[LDA] palladium, +1.2% uniaxial strain parallel to [001]: computed energy gap = 0.00 eV; vs expt.: unstrained Pd (Fm-3m): band gap 0 eV (a metal, no gap)
[rev-vdW-DF2] NaCl-type lanthanum monosulfide: cell volume per atom = 25.0 Å3/atom; vs expt.: volume 25.08 Å³/atom (diffraction)